- BrClLi6O2 [P4/mmm], biaxial ε_∥ = -1%, (001) plane: LDA (remark: without LO-TO splitting) top zone-centre optical mode 583 cm⁻¹
- Fe13Mn3 [P4/mmm]: MEAM (force field) (remark: without LO-TO splitting) top zone-centre optical mode 281 cm⁻¹
- HfTi2SiO8 [C2/m]: SevenNet-0+D3(BJ) (machine-learned potential) (remark: without LO-TO splitting) top zone-centre optical mode 808 cm⁻¹
- BrPSc2 [P4/mmm], pressure: 8 GPa: PBE (remark: without LO-TO splitting) top zone-centre optical mode 243 cm⁻¹
- cubic BaSnO3 [Pm-3m]: PBEsol (remark: without LO-TO splitting) top zone-centre optical mode 609 cm⁻¹; vs experimental value: highest zone-centre phonon 723 cm⁻¹ (cubic perovskite, single crystal, LO3 mode, flux-grown, far-IR spectroscopy)
- Al2CoO4 spinel, biaxial ε_∥ = +3.6%, (001) plane: rigid-ion Morse (force field) (remark: without LO-TO splitting) top zone-centre optical mode 909 cm⁻¹; vs experimental value: unstrained Al2CoO4 (Fd-3m): highest zone-centre phonon 751 cm⁻¹ (powder, Raman)
- GeNbSi7W3 [Cm]: PET-OMat-S (machine-learned potential) (remark: without LO-TO splitting) top zone-centre optical mode 413 cm⁻¹
- O3SnSr [Pm-3m], with the lattice vectors of SrTiO3: SCAN (remark: without LO-TO splitting) top zone-centre optical mode 851 cm⁻¹
- PtSiTi [Pnma], biaxial ε_∥ = -1%, (010) plane: PET-MAD-S 1.6 (machine-learned potential) (remark: without LO-TO splitting) top zone-centre optical mode 442 cm⁻¹
- GaInP2 [P3m1], biaxial ε_∥ = +1.5%, (0001) plane: GFN1-xTB (tight binding) (remark: without LO-TO splitting) top zone-centre optical mode 362 cm⁻¹; vs experimental value: unstrained GaInP2 (alloy, F-43m): highest zone-centre phonon 372 cm⁻¹ (infrared transmission)
- CaCd2As2 [P-3m1], -1.5% biaxial strain in the (0001) plane: r2SCAN (remark: without LO-TO splitting) top zone-centre optical mode 193 cm⁻¹
- Bi2GeS2Te2 [Cm]: MACE-MPA-0 (machine-learned potential) (remark: without LO-TO splitting) top zone-centre optical mode 267 cm⁻¹
- Ge3Si3N8 [R3]: MACE-MPA-0+D3(BJ) (machine-learned potential) (remark: without LO-TO splitting) top zone-centre optical mode 902 cm⁻¹
- BrFSr [P63/mmc]: PBE (remark: without LO-TO splitting) top zone-centre optical mode 273 cm⁻¹
- wurtzite GaAs [P63mc], +1.2% uniaxial strain along [11-20]: GFN1-xTB (tight binding) (remark: without LO-TO splitting) top zone-centre optical mode 214 cm⁻¹; vs experimental value: GaAs (P63mc): highest zone-centre phonon 267 cm⁻¹ (nanostructure, Raman scattering at room temperature)
- ZrBeSi [P63/mmc]: LDA (remark: without LO-TO splitting) top zone-centre optical mode 684 cm⁻¹
- 2H-S2W: r²SCAN+D3(BJ) (remark: without LO-TO splitting) top zone-centre optical mode 444 cm⁻¹; vs experimental value: highest zone-centre phonon 438.3 cm⁻¹ (powder, 300 K, infrared reflectance)
- CsCl-type AlRu: PBE (remark: without LO-TO splitting) top zone-centre optical mode 308 cm⁻¹
- MoSTe [R3m], biaxial ε_∥ = +1.5%, (0001) plane: LDA (remark: without LO-TO splitting) top zone-centre optical mode 411 cm⁻¹
- Ga4TeSeS2 [P3m1], -2% uniaxial strain along [1-100]: PET-OMAD-S+D3(BJ) (machine-learned potential) (remark: without LO-TO splitting) top zone-centre optical mode 339 cm⁻¹
- Au3Cd [Pm-3m]: PBE (remark: without LO-TO splitting) top zone-centre optical mode 133 cm⁻¹
- wurtzite ZnO [P63mc], -0.8% uniaxial strain along [1-100]: r²SCAN+D3(BJ)-ATM (remark: without LO-TO splitting) top zone-centre optical mode 553 cm⁻¹; vs experimental value: ZnO (P63mc): highest zone-centre phonon 552 cm⁻¹ (the silent B1 mode, at 10 K, by inelastic neutron scattering, on a single crystal)
- MgTe2Zn [P3m1]: LDA (remark: without LO-TO splitting) top zone-centre optical mode 273 cm⁻¹
- BiLi2O6P [R3]: MACE-MPA-0 (machine-learned potential) (remark: without LO-TO splitting) top zone-centre optical mode 657 cm⁻¹
- InScSe3 [P3m1]: PBE+D3(BJ) (remark: without LO-TO splitting) top zone-centre optical mode 328 cm⁻¹
- O2Si [R32]: PET-OMAD-S (machine-learned potential) (remark: without LO-TO splitting) top zone-centre optical mode 1124 cm⁻¹; vs experimental value: O2Si (P42/mnm): highest zone-centre phonon 966.2 cm⁻¹ (Raman)
- Ge3Si [R3m], biaxial ε_∥ = -2.4%, (11-20) plane: PBE (remark: without LO-TO splitting) top zone-centre optical mode 404 cm⁻¹
- AlGa2Sb3 [Imm2], +3% uniaxial deformation along [100]: MACE-MPA-0 (machine-learned potential) (remark: without LO-TO splitting) top zone-centre optical mode 278 cm⁻¹
- La3NbS14TaY3 [P1]: MACE-MPA-0 (machine-learned potential) (remark: without LO-TO splitting) top zone-centre optical mode 422 cm⁻¹
- Mg2S6TiZr [R3], -3% uniaxial deformation along [11-20]: PET-OMAD-S (machine-learned potential) (remark: without LO-TO splitting) top zone-centre optical mode 358 cm⁻¹
- Bi2FeAlO6 [P4/mmm]: CHGNet 0.3.0 (machine-learned potential) (remark: without LO-TO splitting) top zone-centre optical mode 637 cm⁻¹
- MoSe4W [P-6m2], -1.5% uniaxial deformation along [0001]: PBE+D3(BJ) (remark: without LO-TO splitting) top zone-centre optical mode 350 cm⁻¹